DFT results

Ba2ZrTiO6 [P4/mmm], +1% biaxial strain in the (001) plane / DFT-PBE (remark: doubtful) / harmonic mean of the directional hole effective masses: 1.329 m0
Si [Ia-3] / DFT-PBEsol / atomic volume: 18.2 Å³ per atom [measured: volume = 18.26 Å³/atom (diffraction)]
LaNiSnH2 [P63/mmc], uniaxial strain ε = +3% along [0001] / DFT (LDA) / average DOS within approximately ±0.2 eV of the Fermi level: 0.394 states/eV per atom
HoRu2Ge2 [I4/mmm] / DFT-PBEsol / ΔEf: -0.63 eV/atom
Co2NiCu2Al5 [P4mm], (001) biaxial strain, ε = +1.5% / LDA (VWN) / average DOS within approximately ±0.2 eV of the Fermi level: 0.501 states/eV per atom / maximum local spin moment: 0.000 Bohr magnetons
ZnNSe3 [C2/m] / PBE+D3(BJ) / atomic volume: 19.4 Å³ per atom
ordered ScIn0.5Ga0.5Se3 [R3], (0001) biaxial strain, ε = -2% / DFT-PBEsol / strain perpendicular to the (0001) plane: 2.107 %
wurtzite BeO [P63mc], -0.8% uniaxial strain along [0001] / PBEsol+D3(BJ) / atomic volume: 6.8 Å³ per atom [measured: unstrained BeO (P63mc): volume = 6.90 Å³/atom (diffraction)]